DFT results

Compound	Space group	System	Theory	Remark	Result	measured
TiCoPtCu	Pmmm	-	MS2	-	N(E) within ~0.4 eV of EF 0.336 states/eV per atom	-
WSeS	R3m	1 + 1 superlattice	HSE06@PBE	-	theoretical bandgap energy 1.28 eV	WSeS (R3m): optical gap 1.77 eV (film, 1 layer, 295 K, micro-photoluminescence peak)
ScVSi2	Pmn2_1	-	optB88-vdW	-	atomic volume 15.7 Å³/atom	-
Cu2AgIn	P4/mmm	-	GGA-PBE	-	N(E) within ~0.4 eV of EF 0.268 states/eV per atom	-
copper	Fm-3m	-	GGA-PBE	-	atomic volume 12.0 Å³/atom	volume 11.60 Å³/atom (diffraction)
indium monosulfide	-	two-dimensional crystal, double layer, interlayer rotation 180°, S–S eclipsed across the interface	PBE+D3(BJ)	-	binding energy per unit area between the two layers 0.178 J/m2	-
Ag2InSn	P2/m	(1+1) SL	PET-OMat-S (machine-learned potential)	-	shear modulus (VRH average) 10.78 GPa; E_Hill 30.23 GPa; polycrystalline Poisson's ratio ν (Hill average) 0.402; longitudinal acoustic velocity (polycrystalline average) 2.804 km/s; polycrystalline shear wave velocity 1.135 km/s; ΘD (elastic) 136.0 K	-
ZrWSSe3	P3m1	(4+4) SL	rVV10	-	atomic volume 22.9 Å³/atom	-
Fe4Co2AgAu	Pmmm	(2+2) SL	GGA-PBE	-	formation energy 0.16 eV atom⁻¹	-
SnSeTe	-	two-dimensional crystal, 2L, parallel, top-layer Te over bottom-layer Se	revPBE+D3(BJ)	doubtful	work function Φ 5.15 eV	-
YCl	-	sheet, two layers, turned 180°, Cl over Cl	LDA	-	theoretical bandgap energy 0.00 eV	-
ordered TiSi0.5Ge0.5	Pmmm	-	LDA	-	N(E) within ~0.4 eV of EF 0.621 states/eV per atom	-
zirconium disulfide	-	two-dimensional crystal, bilayer, 0° twist, S over deeper-lying S	HSE	-	electron affinity 5.23 eV	-
nickel bromide	-	two-dimensional crystal, double layer, interlayer rotation 180°, Br–Br eclipsed across the interface	PBE+D3(BJ)	-	electron affinity 5.21 eV	-
NaLiTaNbO6	R3	(1+1) SL	LDA	doubtful: the result may have an error that comes from the set-up or the analysis	me* 1.23 m_e	-
SnZnSe2	-	two-dimensional crystal, untwisted bilayer, Se facing a hollow of the other layer	PBE+D3	doubtful	E_vac − E_VBM 6.18 eV	-
Sn4S2SeTe	Pm	-	GGA-PBEsol	-	average nearest-neighbor distance around Sn (CN = 2) 2.705 Å	-
B2CTe	-	sheet	GGA-PBEsol	doubtful	work function Φ 2.92 eV	-
lanthanum yttrium oxide	P-3m1	(2+2) SL	GW (G0W0 from PBE)	-	theoretical bandgap energy 5.80 eV	-
TaWSi2C4	P222_1	(2+2) SL	PET-OMAD-S (machine-learned potential)	-	bulk modulus 216 GPa	-
TaTiRu2Rh2Co2	Pmmm	2 + 2 superlattice	rSCAN	-	N(E) within ~0.4 eV of EF 0.934 states/eV per atom	-
ordered AlAs0.5P0.5	P-4m2	(2+2) SL	GGA-PBE	-	ρ 2.996 g/cm³; mean nearest-neighbour distance 2.425 Å; a-axis lattice constant 3.974 Å; c-axis length 11.22 Å; average nearest-neighbor distance around P (CN = 4) 2.402 Å; average nearest-neighbor distance around As (CN = 4) 2.463 Å	-
ordered InSe0.5S0.5	-	two-dimensional crystal	LDA	-	theoretical bandgap energy 1.62 eV	-
rock-salt hafnium nitride	Fm-3m	-	LDA	-	N(E) within ~0.4 eV of EF 0.290 states/eV per atom	-